First-principles data

- tetragonal HfZrO4 (space group P-4m2, #115), biaxial ε∥ = -0.8%, (110) plane: r2SCAN meta-GGA computed minimum direct band gap 4.901 eV
- wurtzite SnC: HSE06+SOC computed minimum direct band gap 1.806 eV
- rhombohedral SiC3 (space group R3m, #160), biaxial ε∥ = -0.75%, (0001) plane: DFT (PBEsol) computed minimum direct band gap 2.845 eV
- tetragonal AgScO2 (space group I41/amd, #141): r2SCAN0 computed minimum direct band gap 4.706 eV
- trigonal Cd2ZnTe3 (space group P3m1, #156), P3m1 atomic arrangement with 17% mixed pairs: PBE+D3(BJ) computed minimum direct band gap 0.642 eV
- rhombohedral Cd2SnGeO6 (space group R3, #146): PBE0 computed minimum direct band gap 3.228 eV
- wurtzite InSb (space group P63mc), at 0.5 GPa: PBE0 (remark: doubtful: the run may have ended in a false, metastable or unconverged electronic or spin state) computed minimum direct band gap 0.595 eV; vs experiment: InSb (cubic, F-43m) at ambient pressure: band gap = 0.18 eV (300 K)
- Cs2TaNbO6 (space group P4/mmm): HSE06@PBE computed minimum direct band gap 3.115 eV
- HfSnS4, sheet, +1.5% uniaxial strain along a shortest lattice vector: DFT (PBEsol) computed minimum direct band gap 0.928 eV
- rhombohedral ScIn2GaO6 (space group R3, #146), -0.8% [11-20] uniaxial strain: DFT-LDA computed minimum direct band gap 2.733 eV
- MgZn3O4 (space group P3m1), -1.6% biaxial strain in the (0001) plane: r2SCAN meta-GGA computed minimum direct band gap 1.661 eV; vs experiment: MgZn3O4 (alloy, P63mc): band gap = 3.83 eV (film, optical absorption)
- BaSrHfTiO6 (space group F-43m), +3.6% biaxial strain in the (110) plane, other dimensions held: DFT (PBE) computed minimum direct band gap 2.098 eV
- zinc-blende ZnS, -2% [111] uniaxial strain: GW (G0W0@PBEsol) computed minimum direct band gap 3.270 eV; vs experiment: unstrained ZnS (sphalerite, F-43m): band gap = 3.6 eV (at Γ)
- CdInGaSe4 (space group I-4), -3% biaxial strain in the (110) plane: HSE06@PBE computed minimum direct band gap 1.827 eV
- triclinic Li2ZnTiH8 (space group P-1, #2), +3% strain along the [001] axis, no transverse cell relaxation: DFT (PBEsol) computed minimum direct band gap 1.184 eV
- monoclinic HfTiO4 (space group P2/c, #13): HSE06 hybrid DFT computed minimum direct band gap 4.752 eV
- In2GaAl3P6 (space group Cm): HSE06@PBE computed minimum direct band gap 2.312 eV
- trigonal InGaAlAs3 (space group P3m1, #156): PBE0 computed minimum direct band gap 1.550 eV
- trigonal MgCdSTe (space group P3m1, #156): HSE06 hybrid DFT computed minimum direct band gap 1.547 eV
- monoclinic Cd4S3Se (space group Cm, #8), (001) in-plane biaxial strain of -4.5%, no out-of-plane cell relaxation: HSE06@PBE computed minimum direct band gap 1.883 eV
- alpha-MgH2 (space group P42/mnm, #136): DFT (PBE) computed minimum direct band gap 4.541 eV
- monoclinic In3AlGaAs5 (space group Cm, #8), +1% strain along the [010] axis, no transverse cell relaxation: HSE06@PBE computed minimum direct band gap 0.767 eV
- layered LiNbO2: HSEsol computed minimum direct band gap 2.394 eV
- tetragonal NaLiH2 (space group P4/mmm, #123), (001) in-plane biaxial strain of +2%, no out-of-plane cell relaxation: GW (G0W0@PBE) computed minimum direct band gap 5.940 eV
- trigonal Ge5Si (space group P3m1, #156): MS2 computed minimum direct band gap 0.820 eV
- tetragonal Pb3Zr2O7 (space group I4/mmm, #139): DFT (PBE) computed minimum direct band gap 2.104 eV
- monoclinic Ga8Te2Se3S3 (space group Cm, #8): rev-vdW-DF2 computed minimum direct band gap 0.693 eV
- Ag3PS4 (space group Pmn21): HSE06@PBE computed minimum direct band gap 2.267 eV; vs experiment: band gap = 2.43 eV (powder, diffuse reflectance)
- α-cristobalite SiO2 (space group P41212, #92): DFT (PBE) computed minimum direct band gap 5.521 eV; vs experiment: SiO2 (P42/mnm): optical gap = 8.75 eV (single crystal, 290 K, optical absorption threshold)
- hexagonal CsMgCl3 (space group P63/mmc), +0.5% biaxial strain in the (0001) plane: PBEsol+D3(BJ) computed minimum direct band gap 5.412 eV; vs experiment: unstrained CsMgCl3 (P63/mmc): band gap = 8.5 eV
- VZrPTe2, two-dimensional structure: DFT (PBEsol) computed minimum direct band gap 0.315 eV
- C40 WSi2, biaxial ε∥ = +1.6%, (0001) plane: r2SCAN meta-GGA (remark: doubtful: the gap is so narrow that the bands may be crossed or inverted) computed minimum direct band gap 0.520 eV